First-principles data

According to r2SCAN, La3Pd5Ge in Imma has a formation energy of -0.89 eV per atom. According to r2SCAN+rVV10, Cs3K3Te4Se2 in P-62m has a formation energy of -1.03 eV per atom. At the r2SCAN level, Sr12Pd6Bi in Im-3 shows a formation energy of -0.52 eV per atom. At the r2SCAN level, Sr3Pd7Si2 in R-3m shows a formation energy of -0.75 eV per atom. At the r2SCAN+rVV10 level, CsLa2CuSe3S in Cmcm shows a formation energy of -1.86 eV per atom. According to r2SCAN, gamma-Cu9In4 has a formation energy of -0.02 eV per atom. At the r2SCAN level, Mg2Ni in Fddd shows a formation energy of -0.12 eV per atom. In the lab, Mg2Ni (P6222) shows a formation enthalpy of -39.7 kJ/mol (by calorimetry). According to r2SCAN, Nb5Pd4Au in P4/mmm has a formation energy of -0.27 eV per atom. According to r2SCAN, Ru2GaSn in P4/mmm has a formation energy of -0.19 eV per atom. According to r2SCAN, Zr2V4Zn3C3 in C2/c has a formation energy of -0.61 eV per atom. According to r2SCAN, Ti2Ta3Nb2 in C2/m has a formation energy of 0.04 eV per atom. At the r2SCAN level, Hf2PdZn6 in P-3m1 shows a formation energy of -0.26 eV per atom. At the r2SCAN+rVV10 level, RaNpS3 in Pnma shows a formation energy of -2.13 eV per atom. According to r2SCAN, Nb5CrRu10B4 in P4/m has a formation energy of -0.47 eV per atom. According to r2SCAN+rVV10, MgGa2Br2Cl6 in P-3 has a formation energy of -1.47 eV per atom. At the r2SCAN+rVV10 level, RbNa3Tl2I6 in C2/m shows a formation energy of -1.24 eV per atom. At the r2SCAN level, Hf2TiNi3PdAs4 in Pm shows a formation energy of -0.78 eV per atom. According to r2SCAN+rVV10, RbSrDyCl6 in P-31c has a formation energy of -2.68 eV per atom. At the r2SCAN level, CuZn3Se4 in P-43m shows a formation energy of -0.64 eV per atom. At the r2SCAN+U level, CuCrW2O8 in C2/c shows a formation energy of -2.02 eV per atom. According to r2SCAN, GeP7 in P21/c has a formation energy of 0.06 eV per atom. At the r2SCAN level, YMg4Pt2 in P42/mnm shows a formation energy of -0.72 eV per atom. According to r2SCAN, Nb3Mo2Ir in Cmmm has a formation energy of -0.31 eV per atom. At the r2SCAN+rVV10 level, Y2SnBi in Cmcm shows a formation energy of -0.99 eV per atom.